compound, space group, system, theory, remark, result, measured
monoclinic IrSiS, "P21/c, No. 14", (001) slab, r2SCAN+rVV10, -, E_surf 1.4 J m⁻², -
cubic Li3MnAg4Sn4, "P-43m, No. 215", -, r2SCAN meta-GGA, -, computed E_gap 0.0 eV, -
monoclinic CsBa3O(N3)2F3, "C2/m, No. 12", -, r2SCAN+rVV10, -, modulus of rigidity 14 GPa; Young's modulus of elasticity 38 GPa, -
rhombohedral Ba3W2O9, "R-3c, No. 167", -, r2SCAN+rVV10, -, average volume per atom 15 A^3/atom, volume = 14.80 Å³/atom (diffraction)
monoclinic Bi2O2(SO4), "C2/c, No. 15", (001) slab, r2SCAN meta-GGA, -, E_surf 0.4 J m⁻², -
cubic Mg8B12O25Te, "P-43m, No. 215", -, r2SCAN meta-GGA, -, average volume per atom 10 A^3/atom, -
orthorhombic EuCo5P3, "Cmcm, No. 63", -, r2SCAN meta-GGA, the magnetic order is undecided, total magnetic moment per atom 0.5 Bohr magnetons per atom, -
orthorhombic CsAgSiTe3, "Cmcm, No. 63", -, G0W0 with spin-orbit coupling, -, computed E_gap 2.1 eV, -
trigonal Hf6Ta3Sn4C6, "P-3m1, No. 164", -, DFT (PBEsol), -, formation energy -0.8 eV per atom, -
monoclinic K2(SH)(SeH), "Pm, No. 6", -, HSE06 hybrid DFT, -, computed direct gap E_g^dir 3.99 eV; computed band gap in the presence of spin-orbit coupling 3.90 eV; ρ 2.10 g/cc; energy relative to competing phases 3 meV atom⁻¹, -
Zn4Ga4Ti4Sn5SiO30, Amm2, -, r2SCANh, -, computed E_gap 3.8 eV, -
orthorhombic LiZn2BS4, "Pmc21, No. 26", -, r2SCAN meta-GGA, -, modulus of rigidity 38 GPa; Young's modulus of elasticity 97 GPa, -